| compound | space group | functional | volume per atom [Å³ per atom] | observed |
|---|---|---|---|---|
| CuGaS2 | P3m1 | PET-OMat-S (machine-learned potential) | 19.4 | CuGaS2 (I-42d): volume = 18.72 Å³/atom (diffraction) |